DFT results

| crystal | symmetry | case | measured | method | remark | result |
|---|---|---|---|---|---|---|
| half-Heusler PtTiGe | F-43m | - | - | MS2 | - | volume 17.3 Å³/atom |
| rock-salt SrO | Fm-3m | +2.25% uniaxial strain along [001] | unstrained SrO (Fm-3m): highest zone-centre phonon 224 cm⁻¹ | r2SCAN | without LO-TO splitting | highest zone-center phonon 230 cm-1 |
| CuTiZr | P4/nmm | - | - | MACE-MPA-0 (machine-learned potential) | - | shear modulus (Hill average) 37.99 GPa; Young's modulus (Hill average) 101.3 GPa; elastic constant C11 142.1 GPa; elastic constant C12 65.50 GPa; elastic constant C13 91.36 GPa; elastic constant C33 139.0 GPa |
| ordered Sc0.75Al0.25N | I4/mmm | under 10 GPa | - | GLLB-SC | - | computed band gap 1.72 eV |
| LuBaO6I | P312 | under biaxial strain of +3% in the (0001) plane, other dimensions fixed | - | HSE06 | - | lowest optical phonon at the zone centre (negative if imaginary) 75.76 cm⁻¹ |
| RhRbTe2 | R-3m | - | - | PBEsol | - | bulk modulus 45 GPa |
| YLa3S6 | P3m1 | ε_biax = -1.5% in the (11-20) plane | - | PBEsol | - | static dielectric constant 19.3 |
| CuAg3Zn4 | P4/mmm | - | - | PBEsol | - | volume 14.4 Å³/atom |
| Ga2AlBAs4 | I-42m | - | - | PBEsol | doubtful | mean electronic relative permittivity 12.35; mean lattice thermal conductivity at 300 K 34.84 W/(m K); lattice thermal conductivity across the c axis at 300 K 36.89 W/(m K); lattice thermal conductivity along the c axis at 300 K 30.75 W/(m K); mean lattice thermal conductivity at 300 K with a single isotope of each element 35.44 W/(m K); long-wavelength refractive index (mean over directions) 3.514 |
| GaIn5As2Sb4 | C2 | - | - | r²SCAN+D3(BJ)-ATM+SOC | doubtful: so small a gap may close between the k-points | computed band gap 0.03 eV |
| ordered AlP0.25As0.75 | P-4m2 | - | - | PBEsol | - | long-wavelength refractive index (mean over directions) 3.037 |
| InCs2Sb | Amm2 | - | - | SCAN+rVV10 | doubtful: the gap is so narrow that the bands may be inverted | hole mass (harmonic mean over directions) 0.938 m_e |
| CdZnSSe | Pmm2 | - | - | PBEsol | without LO-TO splitting | highest zone-center phonon 269 cm-1 |
| Ru3TiO8 | Immm | - | - | PET-OMat-S (machine-learned potential) | - | volume 10.8 Å³/atom |
| ordered PbHg0.5Zn0.5S2 | P3m1 | lattice parameters set to Cd2HgZnS4 values | - | PBEsol | - | lowest optical phonon at the zone centre (negative if imaginary) -48.03 cm⁻¹ |
| Ta2ZnO6 | Imm2 | - | - | GAM | - | lowest optical phonon at the zone centre (negative if imaginary) -135.7 cm⁻¹ |
| ordered Sn0.125Ge0.125Si0.75 | Pmm2 | under 3 GPa | - | PBEsol | - | volume 21.2 Å³/atom |
| CuY2Mg | P4/mmm | - | - | PBEsol | - | formation energy -0.14 eV/atom |
| Zn2Hg2BeSe5 | I-4m2 | uniaxially strained by +2.4% along [100], zero transverse strain | - | HSE06 | - | mean distance to the nearest neighbour 2.473 Å; shortest distance from Zn to its first shell of neighbours 2.475 Å; longest distance from Zn to its first shell of neighbours 2.499 Å |
| InYTe2 | R-3m | - | - | PBEsol on HSE06 bands + SOC | - | electron mobility at 300 K (mean over directions) 32.14 cm²/(V s); electron mobility at 300 K (in the basal plane) 42.95 cm²/(V s); electron mobility at 300 K (along c) 10.51 cm²/(V s); hole mobility at 300 K (mean over directions) 373.8 cm²/(V s); hole mobility at 300 K (in the basal plane) 340.9 cm²/(V s); hole mobility at 300 K (along c) 439.6 cm²/(V s) |
| Zn2Cu4HfMg | P4/mmm | - | - | MACE-MPA-0 (machine-learned potential) | - | lowest optical phonon at the zone centre (negative if imaginary) 24.27 cm⁻¹ |
| Rh2MgCaC2 | Fmmm | - | - | SevenNet-l3i5 (machine-learned potential) | - | formation energy 0.06 eV/atom |
| Ir2Ti2Ca | I4/mmm | under 5 GPa | - | LDA | - | computed band gap 0.00 eV |
| Ag3Au2 | Immm | - | - | PBEsol | - | volume 16.8 Å³/atom |
| IrCu2Ti | Pmm2 | - | - | TM | doubtful: it includes the strain energy of another functional's geometry | formation energy -0.28 eV/atom |
| ordered Si3Sn0.5Ge1.5C | Fmm2 | - | - | MACE-MPA-0 (machine-learned potential) | - | bulk modulus 68 GPa |
| ordered Ga0.8Al0.2P | Imm2 | - | - | GFN1-xTB (tight binding) | - | lowest optical phonon at the zone centre (negative if imaginary) 72.14 cm⁻¹ |
| ErAu5 | F-43m | - | - | r2SCAN | - | formation energy -0.38 eV/atom |
| AlPdTi | P63/mmc | - | - | MACE-MPA-0 (machine-learned potential) | - | volume 15.4 Å³/atom |
| C15 TaV2 | Fd-3m | - | volume 15.29 Å³/atom (diffraction) | SCAN+rVV10 | - | volume 14.7 Å³/atom |
| SnAlTe3 | P-31m | ε_biax = -2% in the (0001) plane | - | LDA | - | energy relative to the unstrained cell 9.105 meV/atom; mean in-plane stress, positive in tension -2.407 GPa |
| YSc2AlN4 | R-3m | -1.6% biaxial strain in the (10-10) plane | - | PBEsol | - | volume 11.0 Å³/atom |